Computed values

BrCl4IRb2Se (space group I4mm, no. 107)
functional: r2SCAN meta-GGA
hole effective mass (harmonic mean over directions): 1.437 m0
highest Γ-point phonon frequency of the simulation cell: 264.2 cm⁻¹

ordered Mg0.4Cd0.6S (space group Imm2, no. 44), -1% biaxial strain in the (100) plane
functional: DFT (PBEsol)
volume: 23.6 A^3/atom

TiRh2Zn (space group P4/mmm)
functional: DFT (PBEsol)
remark: doubtful
Drude plasma frequency for light polarized along c: 1.102 eV
product of resistivity and electron mean free path along the c direction: 122.5 10⁻¹⁶ Ω m²

Au6SnW (space group P4/mmm, no. 123)
functional: PET-OMat-S (machine-learned potential)
volume: 18.5 A^3/atom

ordered In0.5Ga0.5P0.25Sb0.75 (space group P3m1, no. 156)
functional: r2SCAN meta-GGA
cell parameter a: 4.361 Å
cell parameter along the c axis: 14.46 Å
mass density: 5.335 g/cm3
average nearest-neighbor distance: 2.652 Å
minimum distance from In to its nearest neighbors: 2.563 Å
largest In–ligand distance in the first coordination shell: 2.804 Å

AlB2 (space group P6/mmm, no. 191)
functional: MACE-MPA-0 (machine-learned potential)
volume: 8.4 A^3/atom

Hf3IrZr2 (space group R-3m, no. 166), on the lattice of Zr2Ti3Ir
functional: rev-vdW-DF2
density of states within about 0.2 eV of the Fermi energy: 0.790 states/eV per atom

Cs4CuKO2Te (space group P4/mmm, no. 123), on the lattice of Cs4KCuO2Se
functional: HSE06 hybrid DFT
calculated VBM–CBM gap: 2.07 eV

BSiPN4 (space group R3)
functional: HSE06 hybrid DFT
heat of formation: -0.89 eV per atom

BaN8OSi6 (space group Imm2, no. 44)
functional: B3LYP
calculated direct gap Eg,dir: 6.160 eV

AsB2Sb (space group R3m, no. 160), +1.5% uniaxial strain along [1-100]
functional: evGW0@r2SCAN
calculated direct gap Eg,dir: 2.042 eV

La2O5Se (space group Aem2, no. 39), at 4 GPa
functional: PBEsol+D3(BJ)
calculated direct gap Eg,dir: 3.412 eV

ordered In0.5Al0.5P0.75Sb0.25 (space group R3m, no. 160)
functional: DFT (PBEsol)
heat of formation: -0.26 eV per atom

CuIn (space group P63/mmc, no. 194), +3% uniaxial strain along [1-100]
functional: DFT-LDA
volume: 17.5 A^3/atom

AlInN2 (space group P-4m2)
functional: SCAN+rVV10
ΔE_mix vs. F-43m AlN and F-43m InN: 61.64 meV atom⁻¹

AgH6Rb2Rh (space group P-3m1, no. 164)
functional: HSE06 hybrid DFT
calculated direct gap Eg,dir: 3.395 eV

Cl2La2OS3Sn2 (space group Pm, no. 6), on the lattice of La2Pb2S3OCl2
functional: r2SCAN meta-GGA
lowest optical-branch frequency at the BZ center (negative for an imaginary mode): 31.91 cm⁻¹
mean electronic dielectric constant ε∞: 4.554
n_avg (long-wavelength limit, mean over directions): 2.134

IrMo2 (space group P-6m2, no. 187)
functional: optB88-vdW
heat of formation: -0.01 eV per atom

1T-Se2Sn, +3% biaxial strain in the (0001) plane, other dimensions held
functional: r2SCAN+D3(BJ)
strain energy per atom: 19.08 meV atom⁻¹
average in-plane stress (σxx + σyy)/2 (tensile > 0): 3.663 GPa

In2LiPtTi2 (space group P-6m2, no. 187)
functional: r2SCAN meta-GGA
product of resistivity and electron mean free path along the c direction: 6.176 10⁻¹⁶ Ω m²

AuMo2Pt (space group Cmmm, no. 65)
functional: DFT (PBEsol)
lowest optical-branch frequency at the BZ center (negative for an imaginary mode): -65.96 cm⁻¹

LuS2 (space group C2/m, no. 12)
functional: DFT (PBEsol)
remark: without LO-TO splitting
highest-frequency Γ mode without LO–TO splitting: 509 cm⁻¹

RbK2P (space group Fm-3m)
functional: DD-RSH-CAM
calculated VBM–CBM gap: 1.80 eV

AlNaS2 (space group P-3m1, no. 164)
functional: WC
elastic tensor component C33: 115.3 GPa
elastic tensor component C44: 28.53 GPa
Poisson's ratio νH in the Hill approximation: 0.237
polycrystalline longitudinal sound velocity: 6.607 km s⁻¹
polycrystalline transverse sound velocity: 3.881 km s⁻¹
θD^el: 487.9 K

GaHfRhRu (space group F-43m, no. 216), +1.5% biaxial strain in the (001) plane
functional: SCAN
density of states within about 0.2 eV of the Fermi energy: 0.089 states/eV per atom
strain energy per atom: 8.754 meV atom⁻¹
average in-plane stress (σxx + σyy)/2 (tensile > 0): 6.133 GPa

C4CaMg (space group Cmmm, no. 65)
functional: r2SCAN meta-GGA
mass density: 2.057 g/cm3
average nearest-neighbor distance: 1.610 Å
average distance between Mg and its 2 nearest neighbours: 2.145 Å
average distance between Ca and its 2 nearest neighbours: 2.526 Å

AlOTi2 (space group P63/mmc, no. 194)
functional: DFT (PBEsol)
elastic tensor component C33: 285.6 GPa
elastic tensor component C44: 109.5 GPa
Poisson's ratio νH in the Hill approximation: 0.258
polycrystalline longitudinal sound velocity: 7.997 km s⁻¹
polycrystalline transverse sound velocity: 4.569 km s⁻¹
θD^el: 648.8 K

NbS (space group P-6m2), -2% biaxial strain in the (10-10) plane
functional: HSE06 hybrid DFT
volume: 14.9 A^3/atom
experiment: unstrained NbS (P-6m2): volume = 15.55 Å³/atom (diffraction)

ordered Zn0.75Hg0.25Sn2 (space group Pm-3m, no. 221)
functional: MACE-MPA-0 (machine-learned potential)
heat of formation: 0.09 eV per atom

Ag2SiTe3 (space group Imm2, no. 44)
functional: DFT (PBEsol)
remark: without LO-TO splitting
highest-frequency Γ mode without LO–TO splitting: 350 cm⁻¹

CrCu3Se2Te2 (space group Cmm2, no. 35)
functional: DFT (PBEsol)
density of states within about 0.4 eV of the Fermi energy: 0.372 states/eV per atom
near-EF spin polarization: 84.66 %
Voigt–Reuss–Hill shear modulus: 17.32 GPa
modulus of elasticity (Hill average): 44.68 GPa
highest Γ-point phonon frequency of the simulation cell: 316.0 cm⁻¹
maximum site-projected spin moment: 1.353 Bohr magnetons

Al2CO (space group P-4m2)
functional: MACE-MPA-0 (machine-learned potential)
bulk modulus K: 174 GPa